{"formula": "GaB5N3Sb3", "sg": "C2", "case": "P = 6 GPa", "xc": "PBE+D3(BJ)", "volume per atom [Å³/atom]": 15.0}
{"formula": "alpha-WP2", "case": "P = 1.5 GPa", "experimental value": "WP2 (C2/m) at ambient pressure: volume = 14.60 Å³/atom (diffraction)", "xc": "r²SCAN", "volume per atom [Å³/atom]": 14.6}
{"formula": "SnGeN2", "sg": "Ima2", "case": "+1% isotropic strain within the (001) plane", "xc": "PW91", "volume per atom [Å³/atom]": 14.9}
{"formula": "CdSnO2", "sg": "P4mm", "xc": "PBE+D3(BJ)", "volume per atom [Å³/atom]": 17.0}
{"formula": "PbHfO3", "sg": "P4mm", "experimental value": "PbHfO3 (Pbam): volume = 14.12 Å³/atom (diffraction)", "xc": "GGA-PBE", "volume per atom [Å³/atom]": 14.6}
{"formula": "Cd3ZnS3Se", "sg": "R3m", "case": "+2.4% biaxial strain in the (10-10) plane", "xc": "PET-OMat-S+D3(BJ) (machine-learned potential)", "volume per atom [Å³/atom]": 25.0}
{"formula": "GaAlN2", "sg": "P-6m2", "xc": "GGA-PBE", "volume per atom [Å³/atom]": 10.9}
{"formula": "Sr2TiNbO6", "sg": "P4/mmm", "xc": "GGA-PBEsol", "volume per atom [Å³/atom]": 12.4}
{"formula": "Mg3Zn4S3Se4", "sg": "Imm2", "case": "-3% biaxial strain in the (001) plane", "xc": "SevenNet-l3i5 (machine-learned potential)", "volume per atom [Å³/atom]": 22.9}
{"formula": "GaBPAs", "sg": "P3m1", "xc": "r²SCAN", "volume per atom [Å³/atom]": 16.9}
{"formula": "Ta2GaC MAX phase", "sg": "P6_3/mmc", "case": "+0.5% [0001] uniaxial strain", "xc": "PET-MAD-S 1.6 (machine-learned potential)", "volume per atom [Å³/atom]": 14.2}
{"formula": "LiVO2", "sg": "I41/amd", "case": "-1.2% uniaxial strain along [110]", "xc": "GGA-PBE", "volume per atom [Å³/atom]": 8.8}